DFT results

Calculations on orthorhombic InB₃Sb₄ (Pmm2, no. 25) with PET-OMAD-S (machine-learned potential) yield a lowest zone-center optical phonon frequency (negative if imaginary) of 57.21 1/cm. Calculations on alpha-PbO2-type germanium dioxide (Pbcn, no. 60) with PBE yield a computed lowest direct bandgap of 1.523 eV. As measured, GeO2 (rutile, P42/mnm) has a band gap of 4.68 eV. Calculations on trigonal ordered W₀.₅Mo₀.₅Se₂ (P-3m1, no. 164) (-1% axial strain in the [11-20] direction) with MACE-MPA-0+D3(BJ) (machine-learned potential) yield an elastic strain energy of 1.189 meV per atom and a stress along the uniaxial loading direction (positive for tension) of -1.888 GPa. With PBEsol, we obtain for cubic ordered Ba₀.₅Sr₀.₅MoO₃ (Fm-3m, no. 225) a density of states within about 0.2 eV of the Fermi energy of 0.348 states/eV per atom. Calculations on monoclinic YInGa₂O₆ (Cm, no. 8) (-1.2% axial strain in the [100] direction) with PBE yield a unit-cell parameter a of 12.24 angstrom, a b of 3.391 angstrom, a c-axis lattice parameter of 6.168 angstrom, a theoretical density of 5.736 g/cc, an average nearest-neighbor distance ⟨d_NN⟩ of 1.965 angstrom and a shortest Ga–neighbor distance in the first coordination shell of 1.855 angstrom. Calculations on a 2D sheet of CaSnO₂ with HSE06@PBE yield a computed lowest direct bandgap of 2.744 eV. With PBEsol, we obtain for cubic zirconia (Fm-3m, no. 225) a volume of 10.8 Å^3/atom. Experiment gives it a volume of 11.34 Å³/atom (diffraction). With GFN1-xTB (tight binding), we obtain for WS2 (P63/mmc) (+3% biaxial strain in the (0001) plane) a volume of 17.9 Å^3/atom. Measurements on unstrained WS2 (P63/mmc) find a volume of 17.68 Å³/atom (diffraction). With PBEsol, we obtain for ErNi4Ag (F-43m) (remark: doubtful) a density of states within about 0.2 eV of the Fermi energy of 3.404 states/eV per atom and a spin polarization near the Fermi level of -78.89 %. Calculations on rhombohedral Y₂CoAl₆Si₄ (R-3m, no. 166) with PBE yield a volume of 18.9 Å^3/atom. Calculations on tetragonal NaSr₂CBr (P4mm, no. 99) (+1.5% axial strain in the [100] direction) with PBE yield a c-axis lattice parameter of 5.111 angstrom, a theoretical density of 3.129 g/cc, an average nearest-neighbor distance ⟨d_NN⟩ of 2.729 angstrom, a shortest Br–neighbor distance in the first coordination shell of 3.207 angstrom, a longest center-to-vertex distance in the Br coordination polyhedron of 3.266 angstrom and a mean transverse normal strain of -0.682 %. Calculations on rhombohedral ordered AlAs₀.₅Sb₀.₅ (R3m, no. 160) (+1% axial strain in the [11-20] direction) with SevenNet-0 (machine-learned potential) yield a volume of 26.7 Å^3/atom. Calculations on trigonal ordered In₀.₅Ga₀.₅N (P3m1, no. 156) with GFN1-xTB (tight binding) yield a volume of 15.0 Å^3/atom. With PBEsol, we obtain for rhombohedral WCu (R-3m, no. 166) a density of states within about 0.2 eV of the Fermi energy of 0.610 states/eV per atom and an average Fermi velocity of 5.648 10⁵ m/s. With PW91, we obtain for monoclinic ordered AlP₀.₅As₀.₅ (Cm, no. 8) a ΔE_f of -0.60 eV atom⁻¹. With PBEsol, we obtain for tetragonal W₅Mo₂ (I4/mmm, no. 139) a volume of 15.7 Å^3/atom.